Relaxed structures from a DFT study of Ru on Cd's site in CdTe (F-43m)

They can include metastable forms and reference structures, such as a clean host or a free molecule. Learned potentials proposed many of the starting structures, and made any amorphous part.

A periodic cell (Cd63RuTe64, charge -1, net moment 3 μB), relaxed in r2SCAN+rVV10:
128
Lattice="-13.0339 0 13.0339 0 13.0339 13.0339 -13.0339 13.0339 0" pbc="T T T"
Cd -3.252 6.505 3.253
Te -4.889 4.885 4.889
Te -8.148 8.143 4.886
Te -11.401 11.403 4.87
Te -14.663 14.664 4.872
Cd -6.516 6.519 6.518
Cd -9.783 9.783 6.504
Cd -13.033 13.032 6.492
Cd -16.283 16.285 6.507
Te -8.145 4.885 8.145
Te -11.4 8.142 8.143
Te -4.886 8.145 8.149
Te -14.66 11.404 8.14
Te -8.145 11.4 8.145
Te -17.92 14.665 8.144
Te -11.407 14.658 8.141
Te -14.666 17.92 8.147
Cd -9.782 6.505 9.781
Cd -13.036 9.769 9.771
Cd -6.507 9.783 9.783
Cd -16.296 13.028 9.772
Cd -9.772 13.035 9.772
Cd -19.557 16.286 9.782
Cd -13.031 16.293 9.774
Cd -16.28 19.563 9.786
Te -11.402 4.87 11.402
Te -14.661 8.139 11.407
Te -8.145 8.141 11.4
Te -17.927 11.403 11.407
Te -11.404 11.399 11.403
Te -4.875 11.402 11.402
Te -21.192 14.665 11.403
Te -14.663 14.658 11.404
Te -8.142 14.658 11.407
Te -17.918 17.922 11.401
Te -11.409 17.926 11.41
Te -14.664 21.201 11.405
Cd -13.034 6.489 13.034
Cd -16.296 9.769 13.032
Cd -9.772 9.769 13.036
Cd -19.574 13.032 13.033
Cd -13.033 13.03 13.035
Cd -6.494 13.032 13.036
Cd -16.293 16.293 13.037
Cd -9.773 16.294 13.032
Cd -19.556 19.543 13.039
Cd -13.034 19.58 13.034
Ru -13.037 26.04 13.031
Cd -22.861 16.238 13.076
Cd -16.258 22.849 13.078
Te -24.536 14.554 14.563
Te -14.58 24.515 14.578
Te -14.666 4.869 14.666
Te -17.923 8.142 14.668
Te -11.407 8.138 14.662
Te -21.195 11.403 14.666
Te -14.665 11.399 14.665
Te -8.141 11.402 14.663
Te -17.925 14.658 14.661
Te -11.403 14.66 14.666
Te -4.874 14.664 14.666
Te -21.192 17.904 14.655
Te -14.658 17.926 14.659
Te -8.149 17.923 14.669
Te -17.919 21.18 14.658
Te -11.405 21.202 14.663
Cd -22.853 13.082 16.247
Cd -26.023 16.237 16.237
Cd -19.562 9.783 16.285
Cd -13.031 9.77 16.297
Cd -16.296 13.035 16.296
Cd -9.771 13.029 16.299
Cd -19.557 16.292 16.292
Cd -13.037 16.294 16.296
Cd -6.511 16.285 16.286
Cd -22.809 19.538 16.292
Cd -16.293 19.554 16.294
Cd -9.789 19.564 16.283
Cd -19.544 22.804 16.296
Cd -13.078 22.851 16.254
Cd -16.25 26.026 16.251
Te -14.668 8.142 17.925
Te -17.923 11.399 17.923
Te -11.407 11.405 17.93
Te -21.187 14.657 17.915
Te -14.661 14.659 17.927
Te -8.146 14.665 17.927
Te -24.447 17.904 17.908
Te -17.921 17.916 17.921
Te -11.403 17.923 17.922
Te -21.182 21.173 17.92
Te -14.658 21.183 17.916
Te -17.913 24.44 17.915
Cd -19.552 13.038 19.55
Cd -22.809 16.293 19.544
Cd -26.062 19.543 19.546
Cd -16.294 22.805 19.546
Cd -16.284 9.784 19.564
Cd -13.034 13.033 19.578
Cd -16.292 16.293 19.559
Cd -9.786 16.286 19.56
Cd -19.551 19.548 19.551
Cd -13.042 19.547 19.555
Cd -22.807 22.805 19.557
Cd -19.55 26.06 19.552
Te -14.666 11.403 21.198
Te -17.917 14.657 21.185
Te -11.403 14.664 21.197
Te -21.181 17.916 21.181
Te -14.655 17.906 21.193
Te -24.444 21.179 21.183
Te -17.919 21.174 21.182
Te -21.187 24.44 21.188
Cd -19.544 16.293 22.81
Cd -16.292 19.538 22.81
Cd -22.808 19.554 22.809
Cd -26.022 22.848 22.845
Cd -19.557 22.804 22.807
Cd -16.253 13.08 22.853
Cd -13.078 16.239 22.863
Cd -22.849 26.026 22.852
Te -17.91 17.906 24.447
Te -21.185 21.183 24.445
Te -14.57 14.556 24.534
Te -24.523 24.516 24.521
Cd -16.242 16.239 26.025
Cd -22.846 22.851 26.024
Cd -19.548 19.546 26.062

A periodic cell (Cd63RuTe64, charge +1, net moment 1 μB), relaxed in r2SCAN+rVV10:
128
Lattice="-13.0339 0 13.0339 0 13.0339 13.0339 -13.0339 13.0339 0" pbc="T T T"
Cd -9.814 9.845 0.032
Cd -3.226 0.052 3.227
Cd -3.246 6.481 3.245
Cd -13.008 9.843 3.226
Cd -6.526 3.265 3.259
Cd -9.777 6.521 3.258
Cd -6.498 9.745 3.267
Cd -9.716 12.997 3.323
Cd -13.022 16.253 3.254
Te -4.886 4.877 4.886
Te -8.145 8.134 4.89
Te -11.393 11.401 4.921
Te -14.647 14.659 4.907
Cd -6.517 0.004 6.519
Cd -3.26 3.267 6.528
Cd -6.519 6.501 6.517
Cd -9.767 9.744 6.539
Cd -3.272 9.744 6.493
Cd -16.29 9.791 6.515
Cd -13.024 13.03 6.55
Cd -6.518 13.025 6.517
Cd -9.774 16.31 6.538
Te -8.15 4.876 8.149
Te -4.893 8.136 8.143
Te -8.151 11.402 8.147
Te -14.658 17.928 8.149
Te -11.409 8.124 8.161
Te -14.663 11.401 8.158
Te -17.92 14.661 8.151
Te -11.399 14.674 8.157
Cd -3.322 12.991 9.711
Cd -9.81 0.052 9.81
Cd -6.509 3.266 9.777
Cd -16.296 6.523 9.774
Cd -9.79 6.48 9.79
Cd -3.26 6.522 9.777
Cd -6.542 9.745 9.764
Cd -19.557 9.791 9.781
Cd -13.031 9.769 9.782
Cd -16.287 13.039 9.783
Cd -9.78 13.03 9.78
Cd -13.035 16.299 9.784
Cd -6.532 16.309 9.779
Te -11.423 4.836 11.423
Te -14.662 8.137 11.407
Te -8.16 8.124 11.409
Te -17.912 11.4 11.407
Te -11.406 11.399 11.408
Te -4.919 11.399 11.39
Te -21.164 14.658 11.424
Te -14.661 14.668 11.409
Te -8.156 14.673 11.399
Te -17.922 17.929 11.412
Te -11.404 17.935 11.405
Te -14.66 21.197 11.408
Ru -13.036 0.126 13.036
Cd -13.034 6.509 13.035
Cd -16.287 9.769 13.037
Cd -9.781 9.768 13.032
Cd -3.224 9.843 13.006
Cd -19.52 13.029 13.046
Cd -13.035 13.032 13.034
Cd -6.549 13.027 13.021
Cd -22.822 16.247 13.049
Cd -3.244 16.244 13.025
Cd -16.287 16.3 13.035
Cd -9.783 16.298 13.035
Cd -19.543 19.563 13.045
Cd -13.036 19.555 13.033
Te -14.486 24.63 14.485
Te -14.645 4.837 14.647
Te -24.486 14.471 14.624
Te -4.906 14.656 14.646
Te -17.888 21.232 14.645
Te -17.909 8.125 14.66
Te -11.405 8.136 14.663
Te -21.151 11.403 14.678
Te -14.662 11.399 14.663
Te -8.157 11.4 14.663
Te -17.913 14.674 14.671
Te -11.409 14.667 14.661
Te -21.195 17.91 14.662
Te -14.665 17.935 14.665
Te -8.148 17.928 14.658
Te -11.411 21.195 14.661
Cd -9.77 6.526 16.298
Cd -13.036 9.768 16.287
Cd -6.511 9.792 16.29
Cd -16.29 13.029 16.289
Cd -9.782 13.039 16.286
Cd -19.534 16.31 16.293
Cd -13.035 16.299 16.286
Cd -16.283 19.581 16.283
Te -14.659 8.124 17.908
Te -17.923 11.402 17.918
Te -11.405 11.4 17.911
Te -21.166 14.693 17.938
Te -14.671 14.673 17.912
Te -8.148 14.659 17.92
Te -24.44 17.913 17.911
Te -11.412 17.928 17.922
Te -17.915 17.955 17.916
Te -21.179 21.201 17.922
Te -14.647 21.232 17.89
Te -17.889 24.465 17.891
Cd -13.048 13.027 19.518
Cd -16.292 16.309 19.535
Cd -9.776 16.299 19.541
Cd -13.044 19.562 19.543
Cd -9.778 9.793 19.557
Cd -26.059 19.565 19.564
Cd -19.551 19.57 19.552
Te -14.678 11.399 21.148
Te -17.937 14.691 21.166
Te -11.423 14.655 21.162
Te -14.66 17.909 21.197
Te -21.186 17.956 21.192
Te -24.456 21.234 21.216
Te -17.921 21.198 21.183
Te -21.213 24.465 21.215
Cd -13.063 9.845 22.844
Cd -13.045 16.245 22.821
Cd -22.82 19.583 22.824
Te -17.906 17.909 24.447
Te -14.62 14.464 24.48
Te -21.214 21.234 24.462
Te -24.621 24.632 24.618
Cd -19.56 19.562 26.061

A periodic cell (Cd26RuTe27, net moment 2 μB), relaxed in r2SCAN+rVV10:
54
Lattice="9.7754 0 -9.7754 0 9.7754 -9.7754 9.7754 9.7754 0" pbc="T T T"
Cd 13.004 13.031 -19.517
Te 11.294 11.303 -18.027
Te 18.079 17.927 -18.047
Te 14.652 14.668 -17.907
Cd 12.998 9.832 -16.317
Cd 9.82 13.031 -16.31
Cd 16.281 13.04 -16.279
Cd 13.038 16.315 -16.261
Cd 16.368 19.522 -16.344
Te 11.418 8.146 -14.658
Te 8.166 11.387 -14.683
Te 14.653 11.404 -14.649
Te 11.401 14.674 -14.636
Te 17.9 14.672 -14.646
Te 14.648 17.97 -14.638
Cd 9.776 3.265 -13.032
Cd 6.486 6.538 -13.013
Cd 9.779 9.781 -13.029
Cd 16.336 9.812 -13.022
Cd 13.046 13.056 -13.015
Te 11.416 4.883 -11.41
Te 8.143 8.142 -11.399
Te 14.69 8.145 -11.41
Te 4.87 11.402 -11.395
Te 11.408 11.396 -11.4
Te 8.126 14.628 -11.421
Te 14.646 14.679 -11.362
Te 18.046 11.305 -11.342
Te 11.201 18.012 -11.255
Cd 9.783 6.521 -9.779
Cd 3.196 6.578 -9.77
Cd 6.511 9.785 -9.775
Cd 13.042 9.771 -9.783
Cd 9.77 13.037 -9.78
Cd 16.351 13.011 -9.817
Cd 6.531 16.296 -9.776
Ru 19.506 9.757 -9.749
Te 8.159 4.868 -8.15
Te 14.709 11.367 -8.172
Te 11.411 8.134 -8.144
Te 4.868 8.156 -8.143
Te 8.135 11.403 -8.143
Te 11.411 14.63 -8.142
Cd 6.511 6.517 -6.552
Cd 0.024 6.508 -6.496
Cd 9.77 9.774 -6.529
Cd 13.074 13.017 -6.548
Te 4.891 4.874 -4.907
Te 8.13 8.135 -4.907
Te 11.398 11.399 -4.906
Cd 6.507 3.244 -3.288
Cd 3.281 6.528 -3.26
Cd 3.176 0.026 -3.192
Cd 9.745 6.546 -3.24

A periodic cell (Cd26RuTe27, charge +2), relaxed in HSE06:
54
Lattice="9.7754 0 -9.7754 0 9.7754 -9.7754 9.7754 9.7754 0" pbc="T T T"
Te 11.194 11.214 -18.137
Te 18.039 18.061 -18.059
Te 14.647 14.637 -17.939
Te 11.384 8.148 -14.657
Te 14.649 11.389 -14.677
Te 11.386 14.638 -14.678
Te 17.914 14.641 -14.67
Te 14.652 17.9 -14.673
Te 8.146 11.383 -14.646
Cd 6.521 6.516 -13.029
Cd 9.771 9.773 -13.003
Cd 13.017 13.019 -13.038
Te 11.387 4.901 -11.407
Te 8.136 8.131 -11.415
Te 14.64 8.149 -11.404
Te 4.906 11.383 -11.404
Te 11.397 11.396 -11.409
Te 8.153 14.649 -11.396
Te 14.655 14.642 -11.411
Te 11.272 18.063 -11.28
Te 18.098 11.229 -11.222
Cd 9.77 6.551 -9.78
Cd 6.549 9.773 -9.779
Cd 12.994 9.772 -9.781
Cd 9.769 13.006 -9.78
Ru 9.754 19.466 -9.795
Cd 6.499 3.269 -9.713
Cd 3.27 6.506 -9.727
Te 8.143 4.901 -8.163
Te 4.896 8.149 -8.164
Te 8.141 11.397 -8.152
Te 14.632 11.386 -8.162
Te 11.383 14.648 -8.166
Te 11.399 8.132 -8.15
Cd 9.768 9.771 -6.554
Cd 6.48 0.07 -6.494
Cd 3.252 3.277 -6.521
Cd 9.692 3.26 -6.522
Cd 0.044 6.506 -6.506
Cd 6.497 6.517 -6.507
Cd 13.013 6.507 -6.537
Cd 3.243 9.724 -6.532
Cd 6.513 13.019 -6.533
Te 4.878 4.875 -4.896
Te 8.146 8.149 -4.906
Te 11.387 11.386 -4.916
Cd 3.282 0.072 -3.293
Cd 0.06 3.269 -3.275
Cd 6.511 3.283 -3.266
Cd 3.265 6.517 -3.279
Cd 9.719 6.508 -3.28
Cd 6.506 9.731 -3.266
Cd 3.254 3.26 -0.085
Cd 6.491 6.506 -0.059

A periodic cell (Cd26RuTe27, net moment 2 μB), relaxed in HSE06:
54
Lattice="9.7754 0 -9.7754 0 9.7754 -9.7754 9.7754 9.7754 0" pbc="T T T"
Te 18.093 17.949 -18.076
Te 11.313 11.33 -18
Te 14.666 14.689 -17.923
Cd 6.609 9.772 -16.373
Cd 13.004 9.827 -16.315
Cd 16.286 13.058 -16.288
Te 11.42 8.143 -14.669
Te 8.172 11.389 -14.68
Te 14.66 11.413 -14.664
Te 11.41 14.688 -14.658
Te 17.916 14.691 -14.668
Te 14.663 17.997 -14.661
Cd 9.751 3.275 -13.019
Cd 6.501 6.562 -13.044
Cd 9.789 9.77 -13.032
Cd 16.32 9.825 -13.012
Cd 6.5 12.99 -13.045
Cd 13.041 13.058 -13.034
Cd 3.171 9.774 -12.946
Te 11.408 4.886 -11.407
Te 8.149 8.146 -11.399
Te 14.679 8.144 -11.418
Te 4.864 11.386 -11.377
Te 11.415 11.399 -11.413
Te 8.134 14.611 -11.418
Te 14.658 14.69 -11.4
Te 18.007 11.336 -11.334
Te 11.234 17.953 -11.246
Cd 6.542 3.265 -9.803
Cd 9.775 6.512 -9.774
Cd 6.516 9.771 -9.76
Cd 13.037 9.766 -9.787
Ru 19.543 9.774 -9.78
Cd 9.777 13.021 -9.774
Cd 13.008 3.264 -9.742
Cd 3.23 6.529 -9.744
Te 14.689 11.381 -8.173
Te 8.142 4.885 -8.142
Te 4.873 8.146 -8.132
Te 11.4 8.144 -8.15
Te 8.136 11.401 -8.136
Te 11.419 14.61 -8.131
Cd 9.805 3.271 -6.533
Cd 0.035 6.52 -6.532
Cd 6.507 6.52 -6.51
Cd 13.053 6.562 -6.5
Cd 9.764 9.77 -6.515
Cd 13.055 12.985 -6.503
Te 4.888 4.858 -4.888
Te 8.131 8.142 -4.88
Te 11.38 11.387 -4.869
Cd 3.271 6.519 -3.262
Cd 9.747 6.522 -3.238
Cd 6.548 6.526 -0.024

A periodic cell (Cd26RuTe27, charge -1, net moment 3 μB), relaxed in HSE06:
54
Lattice="9.7754 0 -9.7754 0 9.7754 -9.7754 9.7754 9.7754 0" pbc="T T T"
Cd 12.988 12.993 -19.511
Cd 16.317 16.33 -19.506
Te 11.319 11.314 -18.009
Te 17.974 17.978 -17.977
Te 14.65 14.653 -17.935
Cd 12.996 9.832 -16.331
Cd 9.817 12.992 -16.34
Cd 16.283 13.06 -16.279
Cd 13.037 16.295 -16.289
Cd 19.509 16.333 -16.317
Cd 16.324 19.524 -16.319
Te 11.405 8.143 -14.674
Te 8.144 11.403 -14.671
Te 14.661 11.395 -14.665
Te 11.391 14.653 -14.676
Te 17.935 14.655 -14.651
Te 14.664 17.922 -14.662
Cd 6.519 6.521 -13.032
Cd 13.031 6.532 -13.029
Cd 9.781 9.786 -13.045
Cd 16.327 9.831 -12.996
Cd 6.528 13.045 -13.025
Cd 19.514 12.995 -12.985
Cd 13.046 13.06 -13.043
Cd 9.821 16.33 -13.008
Cd 13.007 19.523 -13.002
Te 11.407 4.875 -11.407
Te 8.151 8.146 -11.4
Te 14.671 8.143 -11.405
Te 4.882 11.404 -11.408
Te 11.409 11.408 -11.407
Te 8.147 14.675 -11.403
Te 14.675 14.655 -11.39
Te 17.999 11.32 -11.324
Te 11.349 17.977 -11.349
Cd 9.777 6.505 -9.772
Cd 6.506 9.785 -9.769
Cd 13.048 9.786 -9.775
Cd 16.338 12.996 -9.809
Cd 9.777 13.053 -9.773
Cd 13.01 16.332 -9.816
Ru 9.77 19.506 -9.78
Te 8.143 4.874 -8.142
Te 4.879 8.143 -8.144
Te 11.401 8.145 -8.148
Te 8.143 11.408 -8.141
Te 14.67 11.404 -8.14
Te 11.403 14.675 -8.146
Cd 6.522 6.532 -6.516
Cd 9.773 9.786 -6.5
Cd 13.025 13.045 -6.522
Te 4.887 4.884 -4.887
Te 8.145 8.144 -4.876
Te 11.408 11.403 -4.878

A periodic cell (Cd26RuTe27, charge -2, net moment 2 μB), relaxed in HSE06:
54
Lattice="9.7754 0 -9.7754 0 9.7754 -9.7754 9.7754 9.7754 0" pbc="T T T"
Cd 12.995 12.979 -19.472
Cd 16.369 16.364 -19.47
Te 18.089 18.075 -18.1
Te 11.365 11.294 -17.957
Te 14.662 14.674 -17.935
Cd 19.466 16.371 -16.375
Cd 16.382 19.461 -16.379
Cd 13.023 9.815 -16.301
Cd 9.851 12.979 -16.325
Cd 16.279 13.07 -16.275
Cd 13.049 16.301 -16.278
Te 11.401 8.117 -14.677
Te 8.14 11.388 -14.683
Te 14.659 11.409 -14.666
Te 11.395 14.673 -14.663
Te 17.937 14.674 -14.661
Te 14.666 17.948 -14.661
Cd 9.789 9.78 -13.06
Cd 13.012 6.511 -13.01
Cd 16.3 9.822 -13.025
Cd 6.525 13.02 -13.023
Cd 19.467 12.967 -12.987
Cd 13.052 13.07 -13.044
Cd 16.283 16.3 -13.041
Cd 9.857 16.363 -12.96
Cd 12.946 19.461 -12.948
Te 11.392 4.834 -11.398
Te 8.152 8.146 -11.398
Te 14.673 8.119 -11.405
Te 17.975 11.264 -11.354
Te 4.863 11.388 -11.41
Te 11.413 11.401 -11.41
Te 8.141 14.666 -11.41
Te 14.666 14.674 -11.384
Te 11.228 18.074 -11.24
Cd 16.343 12.965 -9.857
Cd 12.949 16.37 -9.859
Ru 9.791 0.174 -9.764
Cd 9.778 6.492 -9.771
Cd 6.487 9.781 -9.764
Cd 13.067 9.78 -9.781
Cd 9.776 13.056 -9.774
Te 8.152 4.835 -8.156
Te 4.871 8.118 -8.15
Te 11.4 8.145 -8.149
Te 8.138 11.402 -8.139
Te 14.684 11.392 -8.139
Te 11.407 14.668 -8.142
Cd 6.538 6.511 -6.539
Cd 9.766 9.779 -6.485
Cd 13.03 13.028 -6.521
Te 4.889 4.876 -4.885
Te 8.143 8.119 -4.877
Te 11.41 11.392 -4.869

A periodic cell (Cd26RuTe27, charge -4), relaxed in HSE06:
54
Lattice="9.7754 0 -9.7754 0 9.7754 -9.7754 9.7754 9.7754 0" pbc="T T T"
Cd 12.896 12.901 -19.393
Cd 16.343 16.365 -19.423
Te 11.113 11.116 -18.209
Te 14.629 14.624 -17.955
Te 17.984 18.105 -18.021
Cd 12.914 9.959 -16.418
Cd 9.93 12.904 -16.428
Cd 19.403 16.379 -16.376
Cd 16.256 13.073 -16.257
Cd 13.019 16.234 -16.307
Cd 16.287 19.476 -16.3
Te 11.388 8.153 -14.719
Te 8.123 11.418 -14.689
Te 14.652 11.378 -14.676
Te 11.367 14.629 -14.696
Te 14.657 17.831 -14.661
Te 17.948 14.639 -14.644
Cd 9.772 9.788 -13.087
Cd 13.066 13.073 -13.076
Cd 12.989 6.559 -13.018
Cd 6.535 13.064 -13.015
Cd 16.31 16.24 -13.019
Cd 9.899 16.367 -12.979
Cd 13.018 19.479 -13.028
Cd 16.381 9.939 -12.938
Cd 19.386 12.901 -12.918
Te 11.403 4.829 -11.421
Te 8.156 8.142 -11.397
Te 14.686 8.144 -11.409
Te 4.863 11.419 -11.423
Te 11.402 11.41 -11.415
Te 14.68 14.639 -11.383
Te 8.146 14.724 -11.401
Te 11.296 18.107 -11.332
Te 18.169 11.12 -11.152
Cd 16.408 12.907 -9.94
Cd 12.954 16.382 -9.928
Cd 9.774 6.442 -9.778
Cd 6.47 9.79 -9.778
Cd 13.073 9.785 -9.78
Cd 9.773 13.091 -9.78
Ru 9.752 19.321 -9.788
Te 11.391 8.135 -8.159
Te 4.837 8.153 -8.167
Te 11.39 14.733 -8.166
Te 8.128 4.832 -8.149
Te 8.141 11.41 -8.147
Te 14.672 11.42 -8.139
Cd 6.535 6.563 -6.559
Cd 13.002 13.07 -6.553
Cd 9.773 9.784 -6.473
Te 4.88 4.913 -4.896
Te 8.14 8.148 -4.86
Te 11.416 11.421 -4.879

A periodic cell (Cd26RuTe27, charge -3, net moment 1 μB), relaxed in HSE06 with forces of up to 0.38 eV/Å left:
54
Lattice="9.7754 0 -9.7754 0 9.7754 -9.7754 9.7754 9.7754 0" pbc="T T T"
Cd 12.975 13.002 -19.476
Cd 16.361 16.339 -19.458
Te 18.061 18.064 -18.096
Te 11.301 11.331 -18.034
Te 14.655 14.662 -17.911
Cd 12.963 9.834 -16.362
Cd 9.853 13 -16.357
Cd 19.449 16.353 -16.38
Cd 16.388 19.482 -16.385
Cd 16.27 13.038 -16.259
Cd 13.054 16.31 -16.27
Te 11.385 8.128 -14.679
Te 8.15 11.403 -14.682
Te 14.659 11.352 -14.666
Te 11.416 14.66 -14.668
Te 17.924 14.661 -14.653
Te 14.661 17.971 -14.663
Cd 9.778 9.778 -13.064
Cd 13.068 13.038 -13.053
Cd 16.271 16.304 -13.052
Cd 13.017 6.535 -13.026
Cd 16.364 9.835 -12.964
Cd 6.52 13.02 -13.029
Cd 9.876 16.345 -12.958
Cd 19.456 12.973 -12.948
Cd 12.937 19.484 -12.938
Te 11.396 4.878 -11.398
Te 8.145 8.147 -11.405
Te 14.668 8.121 -11.396
Te 4.868 11.4 -11.398
Te 11.414 11.387 -11.412
Te 8.143 14.649 -11.408
Te 14.671 14.664 -11.397
Te 18.064 11.251 -11.262
Te 11.228 18.078 -11.253
Cd 16.379 12.973 -9.87
Cd 12.942 16.358 -9.877
Cd 9.774 6.504 -9.777
Cd 6.486 9.779 -9.77
Cd 13.07 9.777 -9.776
Cd 9.777 13.045 -9.772
Ru 9.804 0.088 -9.727
Te 8.152 4.878 -8.156
Te 4.872 8.129 -8.166
Te 14.685 11.403 -8.153
Te 11.403 8.144 -8.149
Te 8.138 11.389 -8.136
Te 11.406 14.654 -8.145
Cd 6.525 6.536 -6.534
Cd 9.774 9.776 -6.481
Cd 13.034 13.02 -6.522
Te 4.891 4.881 -4.884
Te 8.157 8.118 -4.881
Te 11.398 11.406 -4.871

A periodic cell (Cd26RuTe27), relaxed in HSE06:
54
Lattice="9.7754 0 -9.7754 0 9.7754 -9.7754 9.7754 9.7754 0" pbc="T T T"
Cd 13.019 12.961 -19.473
Te 18.15 18.173 -18.153
Te 14.688 14.71 -17.955
Te 11.452 11.155 -17.864
Cd 9.78 6.635 -16.368
Cd 9.848 12.967 -16.296
Cd 16.317 13.098 -16.31
Cd 13.053 16.308 -16.276
Te 8.162 11.39 -14.653
Te 14.667 11.486 -14.659
Te 17.957 14.709 -14.681
Te 14.665 17.975 -14.661
Te 11.423 8.11 -14.618
Te 11.379 14.71 -14.636
Cd 9.785 9.769 -13.017
Cd 6.524 13.035 -13.022
Cd 19.481 12.952 -13.017
Cd 13.02 13.097 -13.005
Cd 16.277 16.304 -13.045
Te 17.873 11.129 -11.461
Te 11.366 4.77 -11.37
Te 8.151 8.123 -11.397
Te 14.613 8.102 -11.427
Te 4.893 11.39 -11.385
Te 11.405 11.41 -11.405
Te 8.151 14.675 -11.404
Te 14.646 14.707 -11.361
Te 11.175 18.173 -11.174
Ru 9.774 0.307 -9.777
Cd 9.774 6.487 -9.775
Cd 3.18 6.634 -9.764
Cd 16.373 6.633 -9.782
Cd 6.531 9.769 -9.763
Cd 13.019 9.765 -9.786
Cd 16.317 12.946 -9.847
Cd 9.775 13.049 -9.775
Te 8.18 4.77 -8.183
Te 11.396 8.119 -8.154
Te 14.653 11.385 -8.165
Te 4.93 8.112 -8.125
Te 8.144 11.41 -8.146
Te 11.397 14.673 -8.149
Cd 6.587 0.015 -6.584
Cd 6.555 6.42 -6.561
Cd 9.765 9.767 -6.532
Cd 13.027 13.034 -6.526
Cd 3.372 9.714 -6.399
Te 4.886 4.853 -4.889
Te 8.126 8.102 -4.938
Te 11.387 11.386 -4.899
Cd 6.4 9.694 -3.377
Cd 3.192 0.015 -3.189
Cd 3.213 6.419 -3.219
Cd 9.777 6.634 -3.181

A periodic cell (Cd26RuTe27, charge +1, net moment 3 μB), relaxed in HSE06:
54
Lattice="9.7754 0 -9.7754 0 9.7754 -9.7754 9.7754 9.7754 0" pbc="T T T"
Te 18.083 17.945 -18.054
Te 11.282 11.314 -18.013
Te 14.664 14.685 -17.912
Cd 6.593 9.79 -16.346
Cd 12.994 9.806 -16.296
Cd 16.275 13.035 -16.292
Te 8.184 11.377 -14.667
Te 14.655 11.401 -14.661
Te 17.884 14.685 -14.669
Te 14.661 17.992 -14.658
Te 11.42 8.131 -14.649
Te 11.437 14.687 -14.645
Cd 9.785 3.321 -13.054
Cd 6.495 6.568 -13.032
Cd 9.794 9.758 -13.009
Cd 16.32 9.809 -13.021
Cd 6.496 12.98 -13.047
Cd 13.044 13.033 -13.02
Te 11.4 4.902 -11.401
Te 8.136 8.148 -11.394
Te 14.691 8.144 -11.407
Te 4.854 11.381 -11.369
Te 11.416 11.39 -11.405
Te 8.137 14.59 -11.417
Te 14.655 14.682 -11.404
Te 18.027 11.326 -11.314
Te 11.248 17.951 -11.259
Cd 6.527 3.294 -9.767
Cd 13.017 3.294 -9.764
Cd 9.772 6.539 -9.77
Cd 6.508 9.765 -9.752
Cd 13.033 9.76 -9.786
Ru 19.54 9.772 -9.778
Cd 9.771 12.996 -9.772
Cd 6.545 16.275 -9.813
Cd 3.232 6.498 -9.722
Te 14.689 11.375 -8.174
Te 8.147 4.899 -8.139
Te 4.855 8.143 -8.13
Te 11.404 8.146 -8.145
Te 8.125 11.393 -8.136
Te 11.406 14.587 -8.128
Cd 9.767 3.319 -6.482
Cd 0.061 6.485 -6.493
Cd 6.482 6.516 -6.501
Cd 13.053 6.569 -6.505
Cd 9.749 9.759 -6.53
Cd 13.05 12.976 -6.495
Te 4.885 4.841 -4.886
Te 8.124 8.134 -4.886
Te 11.359 11.376 -4.876
Cd 3.297 6.515 -3.259
Cd 9.716 6.491 -3.263
Cd 3.183 0.018 -3.195

A periodic cell (Cd26RuTe27, charge +2), relaxed in DD-RSH-CAM with forces of up to 0.13 eV/Å left:
54
Lattice="9.7754 0 -9.7754 0 9.7754 -9.7754 9.7754 9.7754 0" pbc="T T T"
Te 11.185 11.204 -18.146
Te 18.048 18.071 -18.067
Te 14.647 14.637 -17.941
Te 11.385 8.15 -14.659
Te 14.649 11.386 -14.677
Te 11.384 14.638 -14.678
Te 17.915 14.642 -14.67
Te 14.652 17.901 -14.673
Te 8.148 11.383 -14.647
Cd 6.521 6.514 -13.029
Cd 9.772 9.773 -13.002
Cd 13.018 13.018 -13.039
Te 11.386 4.9 -11.406
Te 8.136 8.131 -11.416
Te 14.642 8.15 -11.404
Te 4.906 11.383 -11.402
Te 11.398 11.398 -11.41
Te 14.655 14.642 -11.41
Te 8.154 14.651 -11.395
Te 11.264 18.073 -11.271
Te 18.108 11.22 -11.213
Cd 9.77 6.55 -9.78
Cd 6.55 9.773 -9.779
Cd 12.993 9.771 -9.782
Cd 9.769 13.005 -9.78
Ru 9.754 19.465 -9.795
Cd 6.503 3.265 -9.716
Cd 3.268 6.508 -9.728
Te 8.144 4.9 -8.163
Te 4.894 8.152 -8.164
Te 8.141 11.398 -8.151
Te 14.633 11.386 -8.164
Te 11.382 14.649 -8.167
Te 11.4 8.132 -8.149
Cd 9.767 9.77 -6.554
Cd 6.482 0.07 -6.496
Cd 3.251 3.275 -6.522
Cd 9.696 3.255 -6.527
Cd 0.042 6.509 -6.508
Cd 6.497 6.518 -6.508
Cd 13.013 6.505 -6.537
Cd 3.238 9.728 -6.536
Cd 6.512 13.018 -6.532
Te 4.878 4.875 -4.896
Te 8.146 8.151 -4.904
Te 11.386 11.386 -4.915
Cd 3.28 0.071 -3.291
Cd 0.057 3.265 -3.271
Cd 6.511 3.281 -3.265
Cd 3.264 6.517 -3.278
Cd 9.722 6.51 -3.278
Cd 6.51 9.735 -3.262
Cd 3.25 3.256 -0.081
Cd 6.493 6.509 -0.057
